GGA-PBEsol run on tetragonal Li₂BaGeS₄ (space group I4̄2m) finished: lattice constant a = 6.639 Å, lattice constant c = 7.996 Å, density = 3.318 g/cm³, mean distance to the nearest neighbour = 2.414 Å [lab value: a = 6.638, c = 8.033 Å (tetragonal), density = 3.303 g/cm³ (tetragonal, calculated from X-ray cell)]
GGA-PBEsol run on rhombohedral Sc₄C₃P (space group R3̄m) finished: density of states within about 0.2 eV of the Fermi level = 0.579 states/eV per atom, shear modulus (Hill average) = 66.39 GPa, Young's modulus (Hill average) = 171.5 GPa, elastic constant C11 = 233.5 GPa, elastic constant C12 = 91.60 GPa, elastic constant C13 = 100.3 GPa
r2SCAN-L run on Cu7In (space group Fm-3m) finished: density of states within about 0.2 eV of the Fermi level = 0.246 states/eV per atom
HSE run on tetragonal AgCoBa₂N (space group P4/mmm) (remark: doubtful: it includes the strain energy of another functional's geometry) finished: formation energy = -0.2 eV per atom
optB88-vdW run on Pd2GaPb3 (space group Fmm2) finished: density of states within about 0.2 eV of the Fermi level = 0.415 states/eV per atom
GGA-PBEsol run on Ba2AuCuAs2 (space group P-6m2), at 6 GPa finished: density of states within about 0.2 eV of the Fermi level = 0.112 states/eV per atom
GGA-PBEsol run on chalcopyrite AlCuS₂ (space group I4̄2d), +2% biaxial strain in the (110) plane, other dimensions held finished: onset of strong absorption (10 per μm) = 2.828 eV, reflectance at 589 nm = 24.93 %, refractive index at 589 nm = 2.990, extinction coefficient at 589 nm = 0.116, refractive index at 193 nm = 2.902, extinction coefficient at 193 nm = 2.009 [lab value: unstrained AlCuS2 (chalcopyrite, I-42d): refractive index = 2.4]
HSE run on alpha-U finished: volume = 19 Å³ per atom [lab value: volume = 20.75 Å³/atom (diffraction)]
SCAN+rVV10 run on Na2PbF2I4 (space group I4/mmm) finished: calculated band gap = 0.5 eV
r²SCAN run on tetragonal TaTl₂KSe₄ (space group I4̄2m) finished: elastic constant C13 = 8.95 GPa, elastic constant C33 = 34.35 GPa, elastic constant C44 = 2.00 GPa, Poisson's ratio (Hill average) = 0.376
SevenNet-0 (machine-learned potential) run on cubic ZrP₁₂ (space group Fm3̄m) finished: lowest optical phonon at the zone centre (negative if imaginary) = -194.9 cm⁻¹
r²SCAN run on orthorhombic Co₂USi₂ (space group Fmmm), +3% biaxial strain in the (001) plane, other dimensions held finished: density of states within about 0.4 eV of the Fermi level = 0.693 states/eV per atom, spin polarisation near the Fermi level = 9.92 %, largest spin moment on one atom = 2.248 μB
GGA-PBEsol run on tetragonal MgSrSb (space group I4/mmm) finished: volume = 29 Å³ per atom
r²SCAN run on tetragonal PbCdTl₂S₄ (space group I4̄2m) finished: volume = 27 Å³ per atom
G0W0+BSE run on tetragonal GeH₈ (space group I4̄m2), at 1 GPa finished: binding energy of the lowest direct exciton = 1.510 eV, energy of the lowest bright exciton = 9.012 eV, refractive index at 589 nm with excitons = 1.568
GGA-PBEsol run on rhombohedral Ni₃PtBa₂ (space group R3̄m), +1% uniaxial strain along [0001] finished: density of states within about 0.2 eV of the Fermi level = 0.510 states/eV per atom, energy relative to the unstrained cell = 0.540 meV/atom, uniaxial stress, positive in tension = 0.873 GPa
OFR2 run on rhombohedral Ni₄Ca₄Si₃Ge (space group R3), +1.5% biaxial strain in the (0001) plane finished: density of states within about 0.4 eV of the Fermi level = 0.389 states/eV per atom
HSE run on Cs2CoSeSF (space group Cm), -1% uniaxial strain along [11-20] finished: calculated band gap = 2.0 eV
r2SCAN+rVV10 run on orthorhombic C₄H₅NO₃ (space group P2₁2₁2₁), at 4 GPa finished: calculated band gap = 4.4 eV
PET-OMat-S (machine-learned potential) run on trigonal MoZrN₂ (space group P3m1) finished: elastic constant C44 = 137.9 GPa, Poisson's ratio (Hill average) = 0.402, longitudinal speed of sound in a polycrystal = 6.471 km/s, transverse speed of sound in a polycrystal = 2.615 km/s, elastic Debye temperature = 395.3 K
GGA-PBEsol run on LaScO (space group P4/nmm) finished: bulk modulus = 53 GPa
r²SCAN run on tetragonal Nb₂HfN (space group P4/nmm) finished: formation energy = -0.9 eV per atom
evGW0@r2SCAN run on chalcopyrite AgAlS2 (space group I-42d), +4.5% shear strain between [110] and [001] finished: calculated smallest direct gap = 3.395 eV [lab value: unstrained AgAlS2 (I-42d): band gap = 3.19 eV (single crystal, 300 K, thermoreflectance)]
EAM (force field) run on Fe5Pt4Ni (space group Pmmm), +2.4% biaxial strain in the (001) plane finished: volume = 13 Å³ per atom